Calculated properties

[PET-OMat-S (machine-learned potential)] RuNb2HfN4 (P3m1): formation energy = -0.71 eV per atom
[DFT-r2SCAN] Al2GaSb3 (Cmc2_1): computed smallest direct gap = 0.968 eV
[SOGGA] Ga4AlAsBi4 (R3m), on the lattice of Ga4AlAsSb4: computed band gap = 0.00 eV
[DFT-r2SCAN] Nb2Zr3MoN6 (P-6m2): volume = 11.2 Å³ per atom
[PET-OMat-S (machine-learned potential)] CuInAu2Sb2 (R3m): formation energy = -0.01 eV per atom
[PET-OMat-S+D3(BJ) (machine-learned potential)] Ag2CO3 (P21/m), +0.75% biaxial strain in the (010) plane (remark: without LO-TO splitting): highest zone-center phonon frequency = 1481 cm⁻¹
[DFT (LDA)] Sn2CdI6 (C2/m), +1% uniaxial strain along [100], other dimensions held: computed smallest direct gap = 1.952 eV
[DFT-r2SCAN] Zr3Mg2O8 (C2/m): volume = 12.9 Å³ per atom
[r²SCAN+D3(BJ)] TiHfSe2Te2 (Pm), +1.5% biaxial strain in the (100) plane (remark: without LO-TO splitting): highest zone-center phonon frequency = 262 cm⁻¹
[GLLB-SC] delafossite AgAlO2 (R-3m), at 6 GPa: computed band gap = 2.66 eV [measured: AgAlO2 (3-layer polytype, R-3m) at ambient pressure: band gap 3.2 eV (powder, diffuse reflectance)]
[DFT-r2SCAN] MoNbCN (R3m) (remark: without LO-TO splitting): highest zone-center phonon frequency = 697 cm⁻¹
[DFT (LDA)] Zn2SnMgTe4 (I-4): formation energy = -0.33 eV per atom
[r²SCAN50] PbGe2Si5 (I-42m): computed band gap = 2.56 eV
[PET-OMat-S (machine-learned potential)] YScGe (P4/nmm): lowest optical phonon at the zone centre (negative if imaginary) = 94.50 cm⁻¹
[DFT-PBEsol] Zn2Cu2LaBa (P-3m1): lowest optical phonon at the zone centre (negative if imaginary) = 54.55 cm⁻¹, resistivity from phonons at 300 K (in the basal plane) = 23.18 μΩ cm, resistivity from phonons at 300 K (along c) = 62.60 μΩ cm, electron-phonon coupling constant λ = 0.488, electrons' mean free path at 300 K = 5.307 nm
[DFT-r2SCAN] Al2K2Se3Te (C2), on the lattice of Ag2Al2Se3Te: computed band gap = 2.42 eV
[DFT (LDA)] PbAl4Ni (P4/mmm): computed band gap = 0.00 eV
[PET-MAD-S 1.6 (machine-learned potential)] ScGa2AlN4 (R-3m): formation energy = -0.99 eV per atom
[WC] AgPd4Y (F-43m): density of states within about 0.2 eV of the Fermi level = 0.777 states/eV per atom
[DFT-PBEsol] CuPt2Rh (Pmmm), on the lattice of CoPt2Cu: mean distance to the nearest neighbour = 2.615 Å, mean distance from the Rh site to its 12 nearest neighbours = 2.659 Å
[rSCAN] AgBO2 (I-42d) (remark: doubtful: it includes the strain energy of another functional's geometry): formation energy = -1.60 eV per atom
[DFT-r2SCAN] α-B: bulk modulus = 215 GPa [measured: B (phase not stated): bulk modulus 178 GPa (measurement temperature between 1 and 300 K)]
[optB86b-vdW] CoBa3O6 (C2/m) (remark: doubtful: it includes the strain energy of another functional's geometry): formation energy = -2.10 eV per atom
[HISS] ZnPd4La (Cmmm), -1.5% biaxial strain in the (100) plane (remark: without LO-TO splitting): highest zone-center phonon frequency = 253 cm⁻¹
[PET-OMAD-S (machine-learned potential)] CaSn2S3 (I4/mmm), +1.5% uniaxial strain along [100]: energy relative to the unstrained cell = 0.965 meV/atom, uniaxial stress, positive in tension = 0.882 GPa
[DFT-HSE06] RuGa2 (Fddd), at 4.5 GPa: longest distance from Ru to its first shell of neighbours = 2.715 Å, change in volume = -2.323 %
[DFT-HSE06] Cu3N (P6_322), on the lattice of Ni3N: density of states within about 0.2 eV of the Fermi level = 0.165 states/eV per atom
[DFT-r2SCAN] Co2CaGe2 (I4/mmm): density = 6.321 g/cm³, mean distance to the nearest neighbour = 2.467 Å, lattice constant a = 3.935 Å, lattice constant c = 10.29 Å, mean distance from the Co site to its 4 nearest neighbours = 2.310 Å [measured: a = 4, c = 10.33 Å]
[DFT-r2SCAN] CaMgZnAl (F-43m), at 1.5 GPa (remark: without LO-TO splitting): highest zone-center phonon frequency = 270 cm⁻¹
[SevenNet-l3i5 (machine-learned potential)] IrKSe2 (P-3m1): lowest optical phonon at the zone centre (negative if imaginary) = 80.80 cm⁻¹
[LDA (VWN)] RhTiLiSi (F-43m) (remark: doubtful): hole mass (harmonic mean over directions) = 1.117 m_e
[rVV10] Al3Sc2YN6 (P-3m1): volume = 10.7 Å³ per atom